At the PBEsol level, intermetallic YCu (#166) shows a volume of 20.1 Å³ per atom.

At the PET-OMAD-S (machine-learned potential) level, zinc-blende CdS (F-43m) (+3% biaxial strain in the (001) plane) shows a volume of 25.0 Å³ per atom. Experimentally, unstrained CdS (F-43m) has a volume of 24.81 Å³/atom (diffraction).

At the PBEsol level, tantalum vanadium carbide (Ta3VC2) (#156) shows a volume of 12.9 Å³ per atom.

According to PBEsol, intermetallic AgCd (#221) (+1.2% uniaxial deformation along [111]) has a volume of 18.2 Å³ per atom. Measurements on unstrained AgCd (Pm-3m) find a volume of 18.46 Å³/atom (diffraction).

At the LDA level, B19 WIr (#51) shows a volume of 14.4 Å³ per atom. Experimentally, WIr (Pmma) has a volume of 14.78 Å³/atom (diffraction).

According to TPSS, Sr2PdS3 (Immm) has a volume of 24.1 Å³ per atom.

At the AM05 level, fcc Ti shows a volume of 16.8 Å³ per atom. In the lab, Ti (P63/mmc) shows a volume of 17.64 Å³/atom (diffraction).

According to PW91, TaV (Pm-3m) has a volume of 15.9 Å³ per atom.

According to PET-OMAD-S (machine-learned potential), lithium fluoride (LiF) (under an applied pressure of 5 GPa) has a volume of 7.6 Å³ per atom. When LiF (Fm-3m) at ambient pressure is measured, the volume is 8.17 Å³/atom (diffraction).

At the PBEsol level, Ruddlesden-Popper Cs2CdCl4 shows a volume of 32.8 Å³ per atom. In experiments on it, the volume is 33.36 Å³/atom (diffraction).

At the PBE+D3(BJ) level, cadmium chloride (CdCl2) (#166) (under an applied pressure of 3 GPa) shows a volume of 22.8 Å³ per atom. As measured, CdCl2 (R-3m) at ambient pressure has a volume of 24.94 Å³/atom (diffraction).

At the PBEsol level, scandium gold germanide (ScAuGe) (#186) shows a volume of 18.2 Å³ per atom. Experiment gives ScAuGe (P63mc) a volume of 18.34 Å³/atom (diffraction).

At the PET-MAD-S 1.6 (machine-learned potential) level, cubic BP (-4.5% equibiaxial strain in (111)) shows a volume of 10.8 Å³ per atom. In experiments on unstrained BP (F-43m), the volume is 11.68 Å³/atom (diffraction).

At the Stillinger-Weber (force field) level, Zn2STe (P-4m2) (+3.6% biaxial strain in the (001) plane) shows a volume of 24.9 Å³ per atom.

According to r²SCAN, face-centered cubic Zr has a volume of 23.3 Å³ per atom. In experiments on Zr (Im-3m), the volume is 23.72 Å³/atom (diffraction).

According to PET-OMAD-S (machine-learned potential), intermetallic Li3La (#221) has a volume of 27.2 Å³ per atom.

According to PET-OMAD-S (machine-learned potential), ZnGeN2 (R-3m) has a volume of 9.5 Å³ per atom. As measured, ZnGeN2 (Pna21) has a volume of 11.40 Å³/atom (diffraction).

At the PET-OMAD-S (machine-learned potential) level, aluminum arsenide (AlAs) (+0.8% uniaxial deformation along [001]) shows a volume of 23.0 Å³ per atom. Experiment gives unstrained AlAs (F-43m) a volume of 22.67 Å³/atom (diffraction).

At the AM05 level, nickel bismuth selenide (NiBiSe) (#198) shows a volume of 19.8 Å³ per atom.

At the LDA level, intermetallic TiMo3 (#65) shows a volume of 15.1 Å³ per atom.

According to PBE, HfSiC2 (P3m1) (-2.4% uniaxial strain along [1-100]) has a volume of 13.2 Å³ per atom.

According to AM05, cubic ZnS (under an applied pressure of 1.5 GPa) has a volume of 19.3 Å³ per atom. When ZnS (F-43m) at ambient pressure is measured, the volume is 20.51 Å³/atom (diffraction).

According to PET-MAD-S 1.6 (machine-learned potential), Pd2AuInSn (P3m1) has a volume of 19.4 Å³ per atom.

According to PBEsol, lanthanum iodide (LaI) (#194) has a volume of 31.3 Å³ per atom. Experiment gives it a volume of 32.46 Å³/atom (diffraction).

At the PBE level, zinc-blende AlP (F-43m) (at 3 GPa) shows a volume of 20.2 Å³ per atom.

According to PBEsol, hafnium scandium boride (HfSc3B8) (#191) has a volume of 9.8 Å³ per atom.

According to PBEsol, rocksalt SrSe (#225) has a volume of 29.9 Å³ per atom. Experimentally, it has a volume of 30.23 Å³/atom (diffraction).

According to PBEsol, fcc Ir (Fm-3m) has a volume of 14.0 Å³ per atom. When it is measured, the volume is 14.15 Å³/atom (diffraction).

According to optB88-vdW, InPS4 (I-4) has a volume of 24.5 Å³ per atom. Experimentally, it has a volume of 23.87 Å³/atom (diffraction).

At the r²SCAN level, niccolite (NiAs) (under an applied pressure of 4 GPa) shows a volume of 13.7 Å³ per atom. In the lab, NiAs (P63/mmc) at ambient pressure shows a volume of 14.07 Å³/atom (diffraction).

According to SCAN, intermetallic IrSn2 (#225) has a volume of 20.8 Å³ per atom. Measurements on it find a volume of 21.22 Å³/atom (diffraction).

According to PBEsol, As1 Ca1 Mg2 Sb1 (#156) (SL with (m, n) = (1, 1)) has a volume of 25.4 Å³ per atom.